First-principles data

Task: estimate the r2SCANh result for CsCuZrS$_3$ in Cmcm, orthorhombic.
Answer: theoretical direct band gap 1.48 eV
Experimentally, it has a band gap of 1.42 eV (diffuse reflectance).

Q: What does rev-vdW-DF2 give for ferroelectric LiNbO$_3$?
A: The theoretical direct band gap is 3.54 eV.
As measured, it has a smallest direct gap of 3.9 eV (single crystal, 298 K, direct transition).

Q: What does PBE0 give for Tl$_3$TaS$_4$ in I$\bar{4}$3m, cubic?
A: The theoretical direct band gap is 4.10 eV.
Measurements on it find a band gap of 2.6 eV.

Q: What does HSEsol give for defect chalcopyrite ZnGa$_2$Se$_4$?
A: The theoretical direct band gap is 2.51 eV.
Measurements on it find a band gap of 2.2 eV (defect chalcopyrite, 298 K, approximate).